DFT results

ZrTiInN (zirconium titanium indium nitride) (space group P-6m2, no. 187), biaxially strained by -2.25% in the (0001) plane
functional: DFT (PBE)
volume: 15.6 Å³ per atom

intermetallic Cu7In3 (space group C2, no. 5), uniaxially strained by +2% along [010]
functional: DFT (PBE)
volume: 15.1 Å³ per atom
experiment: unstrained Cu7In3 (P-1): volume 14.67 Å³/atom (diffraction)

Sr3BPO3 (space group P63/mmc, no. 194)
functional: SevenNet-0 (machine-learned potential)
volume: 19.6 Å³ per atom
experiment: volume 19.02 Å³/atom (diffraction)

ordered In0.5Al0.5N (space group C2/m, no. 12)
functional: PET-MAD-S 1.6 (machine-learned potential)
volume: 10.6 Å³ per atom

molybdenum monoarsenide (MoAs) (space group I41md, no. 109), biaxially strained by -1% in the (001) plane
functional: DFT (PBEsol)
volume: 15.8 Å³ per atom

WMoSSe3 (space group P3m1, no. 156)
functional: rev-vdW-DF2
volume: 19.8 Å³ per atom

KBiTi2O6 (potassium bismuth titanium oxide) (space group Fm-3m, no. 225), at a pressure of 8 GPa
functional: SevenNet-0 (machine-learned potential)
volume: 11.6 Å³ per atom

intermetallic TiNb3Ru8Al4 (space group R-3m, no. 166)
functional: DFT (PBE)
volume: 14.7 Å³ per atom

SiSn (space group Pm-3m)
functional: DFT (PBE)
volume: 21.2 Å³ per atom

YSc2N3 (yttrium scandium nitride) (space group P-3m1, no. 164)
functional: r2SCAN meta-GGA
volume: 12.5 Å³ per atom

manganese gallium selenide (MnGa2Se4) (space group I-42m, no. 121), biaxially strained by -2.4% in the (001) plane
functional: DFT (PBE)
volume: 24.9 Å³ per atom
experiment: unstrained MnGa2Se4 (I-4): volume 24.76 Å³/atom (diffraction)

double perovskite Ba2MnMoO6 (space group Fm-3m, no. 225)
functional: PBE+U
volume: 14.2 Å³ per atom
experiment: volume 13.69 Å³/atom (diffraction)